Calculated properties

[GGA-PBE] hexagonal-diamond germanium, +2% strain applied along the [11-20] axis: strain-induced change in total energy = 2.843 meV atom⁻¹, uniaxial stress (tension positive) = 2.121 GPa
[GW (G0W0 from PBE)] HfPtSi [F-43m], P = 16 GPa: calculated E_g (direct) = 2.794 eV
[revTPSS] WIrO4 [Cmmm], -1.6% strain applied along the [010] axis: average DOS within approximately ±0.2 eV of the Fermi level = 0.269 states/eV per atom
[vdW-DF-cx] Au2V3S6Te [P-62m], fixed Ag2V3S6Te cell (remark: doubtful: the average over energy may be far from the value at the Fermi level itself, and can even change the other way): average DOS within approximately ±0.4 eV of the Fermi level = 0.449 states/eV per atom
[PBE+U] BiMn3O6 [P6_3mc]: lattice constant a = 7.010 Å, unit-cell parameter c = 5.895 Å
[GGA-PBEsol] ScZrPt4 [F-43m]: calculated bandgap = 0.00 eV
[GGA-PBEsol] Y2ScGaN4 [R-3m], -4.5% strain applied along the [1-100] axis: volume = 12.1 Å³ per atom
[r²SCAN] WMn3Co4P4 [Pm]: average DOS within approximately ±0.4 eV of the Fermi level = 0.401 states/eV per atom, spin polarization near the Fermi level = -5.54 %, maximum spin magnetic moment on a single atom = 3.383 μ_B
[PBE+D3(BJ)] Bi8Te9 [R-3m], +0.75% biaxial strain in the (0001) plane: volume = 33.9 Å³ per atom; vs experiment: unstrained Bi8Te9 (R-3m): volume = 34.02 Å³/atom (diffraction)
[PET-OMat-S (machine-learned potential)] Au2In3Sb [R3m], ε_biax = +1% in the (0001) plane: volume = 25.5 Å³ per atom
[LDA] In2PAs [P-4m2]: volume = 26.2 Å³ per atom
[SCAN] MnS [P63/mmc], -2.4% uniaxial strain along [11-20], other dimensions held: net magnetic moment μ = 0.00 μB per atom
[BKS (force field)] stishovite (silica): volume = 7.6 Å³ per atom; vs experiment: volume = 7.75 Å³/atom (diffraction)
[PET-MAD-S 1.6 (machine-learned potential)] HfSnSe4, sheet, on the lattice of HfSnS4: lowest optical-branch frequency at the BZ center (negative for an imaginary mode) = 53.30 cm-1
[HSE] CdHgS2 [Pmn2_1], fixed CdHgSe2 cell: calculated E_g (direct) = 0.878 eV
[r²SCAN+rVV10] α-molybdenum trioxide [Pnma]: volume = 12.4 Å³ per atom; vs experiment: volume = 12.69 Å³/atom (diffraction)
[GGA-PBEsol] BiInGa2O6 [P-3m1]: calculated E_g (direct) = 1.679 eV
[GGA-PBE] Al2AsSb [P-4m2]: volume = 26.8 Å³ per atom
[r²SCAN] lithium fluoride (LiF), -0.5% strain applied along the [001] axis: calculated E_g (direct) = 10.07 eV; vs experiment: unstrained LiF (rock salt, Fm-3m): band gap = 13.7 eV (mostly low-temperature values)
[GGA-PBEsol] YGaAlN3 [Cm]: ΔH_f = -1.23 eV per atom
[GGA-PBE] cubic perovskite barium titanate, ε_biax = +1.5% in the (110) plane: volume = 13.2 Å³ per atom; vs experiment: unstrained BaTiO3 (Pm-3m): volume = 12.86 Å³/atom (diffraction)
[PET-MAD-S 1.6 (machine-learned potential)] Sr4Bi2PN [Amm2]: ΔH_f = -0.86 eV per atom
[revPBE] Ge3C [P-4m2]: volume = 17.8 Å³ per atom
[GGA-PBEsol] europium(II) hydride (EuH2) [Pnma], ε_biax = +1.5% in the (001) plane: net magnetic moment μ = 2.33 μB per atom
[GGA-PBE] rock-salt TiC [Fm-3m]: average DOS within approximately ±0.2 eV of the Fermi level = 0.151 states/eV per atom, mean magnitude of the group velocity on the Fermi surface = 5.675 10⁵ m/s
[r²SCAN] Co2Pt5NiSi8 [Cm] (remark: doubtful: it includes the strain energy of another functional's geometry): ΔH_f = -0.62 eV per atom
[GW (G0W0 from PBE)] Sn2GeSiO8 [Cmmm], +1.2% strain applied along the [001] axis: calculated bandgap = 3.09 eV
[PBE0@PBE] KLiBi2O6 [R32], P = 12 GPa: calculated E_g (direct) = 2.018 eV
[GGA-PBEsol] barium diselenide (BaSe2) [I4/mmm] (remark: doubtful: it relaxed to a cell whose proportions differ from the given one's by over 8%): lowest optical-branch frequency at the BZ center (negative for an imaginary mode) = 49.00 cm-1
[PET-MAD-S 1.6 (machine-learned potential)] SrZrSb2 [R-3m]: c44 = 44.42 GPa, Hill-averaged Poisson ratio = 0.256, longitudinal wave velocity of the polycrystalline aggregate = 4.021 km s⁻¹, transverse wave speed c_T in a polycrystalline solid = 2.301 km s⁻¹, Debye temperature from elastic constants = 244.2 K
[r²SCAN+D4] rhombohedral BiAlO3 [R3c], ε_biax = -0.75% in the (0001) plane: electron band mass = 0.37 m0
[SevenNet-l3i5 (machine-learned potential)] calcium metavanadate (CaV2O6) [C2/m], +1% strain applied along the [001] axis: volume = 15.6 Å³ per atom